Experimentally, PbO2 (P42/mnm) has a volume of 13.87 Å³/atom (diffraction). Within r²SCAN+rVV10, plattnerite (lead dioxide) is found to have a volume of 14.0 Å3/atom.

ordered Sn$_{0.25}$Si$_{0.75}$S$_{2}$ (C2) was studied in r²SCAN+rVV10, where its computed E$_{g}$ (direct) equals 2.61 eV.

Within r²SCAN+rVV10, MnTl$_{2}$TeO$_{6}$ (P$\bar{3}$1c) is found to have a net magnetization of 0.00 Bohr magnetons per atom.

Sc$_{3}$CNCl$_{2}$ (R3m) was studied in r²SCAN+rVV10, where its crystal density equals 3.45 g cm⁻³, its energy above the convex hull of competing phases equals 55 meV/atom and its cohesive energy (E$_{coh}$) equals 5.90 eV atom⁻¹.

In experiments on LiFeO2 (cubic, Fm-3m), the density is 4.368 g/cm³ (single crystal). Within r²SCAN+U, layered LiFeO2 (R-3m) is found to have a crystal density of 4.30 g cm⁻³ and an energy above the convex hull of competing phases of 27 meV/atom.

AuLi$_{2}$P (C2/c) was studied in HSE06 with spin-orbit coupling, where its HSE06 band gap including spin-orbit coupling equals 0.25 eV, its VBM spin splitting (HSE06) equals 0.000 meV, its Rashba spin-orbit coupling parameter at the top of the valence band in HSE06 equals 0.00 eV Å, its CBM spin splitting (HSE06) equals 0.000 meV, its Rashba parameter at the conduction band minimum (HSE06) equals 0.00 eV Å and its ΔE$_{valley}$ (VBM, HSE06) equals 0.000 meV.

ZrUPN$_{2}$ (P3m1) was studied in r2SCAN, where its formation enthalpy equals -1.60 eV atom⁻¹.

ReTcB4 (Pmmn) (compare: mixture) was studied in PBEsol against the same mixture, where its PBEsol energy relative to the mixture of competing phases equals -3 meV/atom.

Ni$_{2}$O$_{3}$H$_{3}$Br (P2$_{1}$/m) was studied in PBE, where its volume equals 11.9 Å3/atom.

In experiments on GdCrO3 (Pnma), the band gap is 3.21 eV (powder, UV-Vis diffuse reflectance). Within r2SCAN, gadolinium chromite (Pnma) is found to have a computed band gap of 2.49 eV.

CoCuK$_{2}$O$_{4}$ (I$\bar{4}$) was studied in HSE06, where its bandgap calculated with the HSE06 hybrid functional equals 2.46 eV.

Within r2SCAN, rhombohedral double perovskite IrLaBa$_{2}$O$_{6}$ is found to have a crystal density of 7.40 g cm⁻³, an energy above the convex hull of competing phases of -25 meV/atom, a cohesive energy (E$_{coh}$) of 5.75 eV atom⁻¹ and a density of states at the Fermi level of 0.28 per eV per atom.

LiAuC2 (P-6m2) was studied in r2SCAN, where its high-frequency dielectric constant ε$_{∞}$ (r2SCAN) equals 5.33.

Experiment gives CdTiO3 (R-3) a density of 5.8 g/cm³ (ilmenite). Within r2SCAN, ilmenite CdTiO3 (R-3) is found to have a crystal density of 5.85 g cm⁻³, an energy above the convex hull of competing phases of -27 meV/atom and a cohesive energy (E$_{coh}$) of 5.40 eV atom⁻¹.

Within r2SCAN, KNi4Se4 (Cmmm) (remark: the magnetic order is undecided) is found to have a maximum local magnetic moment of 0.94 μ_B, a saturation magnetic polarisation J$_{s}$ of 0.00 T, an absolute DOS spin polarization at E$_{F}$ of 0.0 % and an energy advantage of parallel spin alignment over the best alternative arrangement of -2 meV per magnetic atom.

Within r²SCAN+U, NiTiO3 (C2) is found to have a computed band gap of 2.93 eV.